| Formula | Space group | System | Theory | Result | experiment |
|---|---|---|---|---|---|
| IrGaO4 | I41md | - | LDA | DOS within ~0.4 eV of EF 0.365 states/eV per atom | - |
| MgSr5S6 | C2/m | under uniaxial strain of +1.2% in the [010] direction | HSE | length of lattice vector a 7.224 Å; length of lattice vector b 12.71 Å; lattice constant c 7.214 Å; mass density 3.486 g/cm^3; ⟨dNN⟩ 2.867 Å; shortest Mg–neighbor distance in the first coordination shell 2.769 Å | - |
| Ca2AsCl | P4/mmm | - | rSCAN | mean atomic volume 26 Å3/atom | - |
| lithium nitride | Pm-3m | under uniaxial strain of +2% in the [001] direction | WC | mean atomic volume 15 Å3/atom | unstrained Li3N (P6/mmm): volume 11.36 Å³/atom (diffraction) |